DFT results

cubic zinc(II) sulfide, biaxially strained by +2.4% in the (001) plane | DFT (PBE) | hole mass (harmonic mean over directions) 0.368 m_e; vs experimental value: unstrained ZnS (zincblende, F-43m): hole mass 0.59 m_e (300 K)
3C-carborundum, uniaxial [110] strain of +2.4%, laterally clamped | MS2 | hole mass (harmonic mean over directions) 0.497 m_e | energy relative to the unstrained cell 9.281 meV/atom | uniaxial stress, positive in tension 11.92 GPa; vs experimental value: unstrained SiC (3C, F-43m): hole mass 0.45 m_e
WZ indium(III) phosphide | DFT (PBEsol) | hole mass (harmonic mean over directions) 0.143 m_e; vs experimental value: InP (P63mc): hole mass 0.25 m_e (nanostructure, in the basal plane, magneto-photoluminescence up to 29 T)
LiMgAs in F-43m, at 20 GPa | DFT (PBEsol) | hole mass (harmonic mean over directions) 0.321 m_e